Calculated properties

HfRuSi in Pnma was studied in BEEF-vdW, where its enthalpy of formation equals -0.9 eV per atom.
As measured, unstrained TiRuSi (Ima2) has a volume of 14.16 Å³/atom (diffraction). Within HSE06, orthorhombic TiRuSi in Pnma (under biaxial strain of -3% in the (001) plane) is found to have a cell volume per atom of 14 A^3/atom.
Within MS-B86bl, tetragonal BaMn<sub>2</sub>As<sub>2</sub>O in P4/mmm (↑↑ spin arrangement) is found to have a DOS within ~0.4 eV of E<sub>F</sub> of 0.468 states/eV per atom, a spin polarization P close to the Fermi level of -15.30 % and a maximum atom-resolved spin moment of 3.467 μB.
Within PBEsol, BaScIn2O6 in R-3 is found to have a cell volume per atom of 15 A^3/atom.